Computed values

Compound  Symmetry  Case  Method  Remark  Result  experiment
antimony(III) sulfide  #11  -  DD-r2SCANH  -  calculated direct band gap 1.660 eV  Sb2S3 (Pnma): smallest direct gap 1.72 eV (single crystal, direct, optical absorption)
CsPdC2N2Br  #139  pressure: 2 GPa  r2SCAN meta-GGA  -  calculated direct band gap 0.867 eV  -
copper gallium ditelluride  #6  -  TASK  doubtful: the gap is so narrow that the bands may be crossed or inverted  calculated direct band gap 0.696 eV  CuGaTe2 (chalcopyrite, I-42d): band gap 1.23 eV
MgCd2HgSTe3  #6  in the unit cell of MgZn2HgSTe3  DFT-LDA  -  calculated direct band gap 0.306 eV  -
Y4Ti3O12 (yttrium titanium oxide)  #148  -  PBEsol+U  -  calculated direct band gap 3.350 eV  -
Sr8SnPbO12  R-3  +2% uniaxial strain along [11-20]  mBJ  -  calculated direct band gap 3.635 eV  -
C2H6Cl5SeTa  #36  -  DFT-LDA  -  calculated direct band gap 2.158 eV  -
CuAgSb2Se4  #31  -  r2SCAN meta-GGA  -  calculated direct band gap 0.774 eV  -
Sn3Sc6Te11Se  Cm  -  HSE06 hybrid DFT  -  calculated direct band gap 1.146 eV  -
BaZrS4 (barium zirconium sulfide)  #15  -  HSE06 hybrid DFT  -  calculated direct band gap 2.918 eV; orientationally averaged effective hole mass (harmonic average) 1.163 m₀  -
Hf2S2TeSe  #26  -  HSEsol  -  calculated direct band gap 0.506 eV  -
lithium metaarsenite  #129  -  DFT-LDA  -  calculated direct band gap 0.851 eV  -
GaAl5SbAs5  Pmm2  +1.5% shear strain between [100] and [010]  B1WC  -  calculated direct band gap 1.725 eV  -
rocksaline MgWN2  -  (0001)-plane biaxial strain: +1%  DFT-LDA  -  calculated direct band gap 1.645 eV  -
SiHBr3  #173  -  HSE06+D3(BJ)  -  calculated direct band gap 6.022 eV; orientationally averaged effective hole mass (harmonic average) 2.379 m₀  -
Cd2As2O7  P-1  on the lattice of Mg2As2O7  PBE0-1/3  -  calculated direct band gap 5.421 eV; median energy of optical excitations 13.42 eV  -
kyanite (Al2SiO5)  -  -  evGW0@r2SCAN  -  calculated direct band gap 9.216 eV  band gap 9.4 eV (kyanite, 300 K, normal-incidence specular reflectance)
Hg4PbSe4Te  #44  -  HSEsol  -  calculated direct band gap 0.395 eV  -
C6H4F4I2N2  P-1  -  DD-r2SCANH  -  calculated direct band gap 6.463 eV  -
Sn2ZnO3 (tin zinc oxide)  #11  -  r2SCAN0  -  calculated direct band gap 2.119 eV  -
CF5NS2  #2  (100)-plane biaxial strain: +2%  HSE06+D3  -  calculated direct band gap 4.833 eV  -
Rb2PdS2  Cmc21  -  DFT (PBEsol)  -  calculated direct band gap 1.496 eV  -
K2TlPO4  Imm2  +0.75% biaxial strain in the (001) plane  r2SCAN+D3(BJ)  -  calculated direct band gap 4.209 eV  -
niobia  #51  -  HLE17  -  calculated direct band gap 2.171 eV  Nb2O5 (orthorhombic T-phase, Pbam): band gap 3.42 eV (powder, UV-vis spectroscopy)